DFT results

orthorhombic manganese orthovanadate | r²SCAN+U | compression modulus: 113 GPa; vs lab value: bulk modulus = 116 GPa (high-pressure XRD to 12 GPa)